formula & space group & system & measured & method & remark & result \\
\hline
RuRh (100) surface & #5 & 5.7 Å film & - & GGA-PBEsol & - & density of states within about 0.2 eV of the Fermi energy 1.321 states/eV per atom \\
Nb$_{6}$SnPb & #200 & - & - & GGA-PBE & - & ΔE$_{mix}$ vs. Pm-3n Nb$_{3}$Sn and Pm-3n Nb$_{3}$Pb -1.555 meV per atom \\
TiRuO$_{4}$ (100) surface & #113 & 4.7 Å film & - & GGA-PBE & - & WF 6.17 eV \\
Ta$_{3}$Al$_{5}$ & #123 & Ge$_\text{Al}$ (next to 6 Al and 6 Ta), 1 in 20 & - & GGA-PBE & - & ΔE$_{sub}$ 0.72 eV \\
Li$_{3}$Cl$_{2}$Br & #156 & - & - & GGA-PBE & - & computed widest band gap in the vicinity of the Fermi level 5.053 eV; computed HOMO-LUMO energy gap ΔE$_{HL}$ 5.053 eV \\
Ge$_{2}$SeTe & #8 & neutral Te$_\text{Se}$ (site 2 of 3), 36-atom cell, from the pure elements & - & GGA-PBEsol & - & defect formation enthalpy ΔH$_{f}$ 0.37 eV \\
CdCl2-type NiCl$_{2}$ & - & free-standing 2D crystal, 3 layers & - & CHGNet 0.3.0+D3(BJ) (machine-learned potential) & - & cleaving energy 0.28 J/m2 \\
CaHF (110) surface & #216 & 7.6 Å film & - & PET-MAD-S 1.6 (machine-learned potential) & - & surface energy γ 0.67 J/m2 \\
GeSi5N8 & Pm & S substituting for N (site 6 of 8), 1 in 24 & - & r²SCAN & doubtful & ΔE$_{sub}$ 5.47 eV \\
PdTeSe (11-20) surface & #156 & 7.8 Å film & - & PET-OMAD-S (machine-learned potential) & - & surface energy γ 0.82 J/m2 \\
Al$_{2}$SSe & #187 & - & - & PBE+D3(BJ) & - & volume 23.0 Å³ per atom \\
HfSSe & #156 & free-standing 2D crystal, 2 layers & - & PET-OMat-S+D3(BJ) (machine-learned potential) & - & cleaving energy 0.42 J/m2 \\
BiFeO2S & P4mm & neutral Bi-on-Fe antisite, 30-atom cell, from the pure elements & - & DFT-LDA & doubtful: it includes the strain energy of another functional's geometry & defect formation enthalpy ΔH$_{f}$ 1.33 eV \\
Sr$_{3}$Ca$_{3}$Au$_{2}$ZnHg & #38 & - & - & GGA-PBEsol & - & enthalpy of formation -0.48 eV/atom \\
rock-salt HfC & Fm-3m & (001) surface, 6.9 Å film & - & DFT-LDA & - & density of states within about 0.2 eV of the Fermi energy 0.176 states/eV per atom \\
Ga$_{4}$Te$_{2}$SeS & #156 & neutral S$_\text{Te}$ (site 2 of 2), 32-atom cell & - & PBE+D3(BJ) & - & average outward movement of the atoms coordinating the defect site -0.086 Å; largest displacement magnitude among host-lattice atoms 0.087 Å \\
Ga2TeSe & R3m & - & GaTe0.5Se0.5 (alloy, monoclinic, C2/m): band gap = 1.8 eV (nanostructure, photoluminescence) & PBE0@PBE & - & computed band-gap energy 1.31 eV \\
CrPtTe2 & P-3m1 & (10-10) surface, 10.9 Å film & - & HSEsol & - & computed band-gap energy 0.00 eV \\
HfO2 & P42/nmc & (100) surface, 7.1 Å film & HfO2 (phase not stated): electron affinity = 2.7 eV & HSE03 & - & conduction band minimum below the vacuum level 1.53 eV \\
SnGeSi$_{2}$O$_{8}$ & #1 & - & - & GGA-PBE & - & ΔE$_{mix}$ vs. C2 SnSiO$_{4}$ and C2 GeSiO$_{4}$ -5.988 meV per atom \\
BiSb & R3m & (11-20) surface, 4.5 Å film & - & GGA-PBE & - & mean NN distance 3.010 Å; film thickness t from the outermost nuclear positions 2.414 Å; min. internuclear distance 3.010 Å \\
W$_{2}$Cr$_{2}$P$_{3}$N & #156 & - & - & PET-OMat-S (machine-learned potential) & - & bulk modulus 181 GPa \\
InAlN2 & R3m & (11-20) surface, 10.0 Å film & - & GGA-PBE & - & mean NN distance 1.933 Å; film thickness t from the outermost nuclear positions 8.799 Å; min. internuclear distance 1.821 Å \\
Ge$_{4}$Si & #12 & Bi$_\text{Ge}$ (site 2 of 4), 1 in 24 & - & GGA-PBE & - & length of lattice vector a 7.082 Å; lattice parameter b 4.082 Å; unit cell dimension c 16.69 Å; mean distance between the dopant and its 4 nearest neighbours 2.741 Å; relative change in volume per atom 3.203 % \\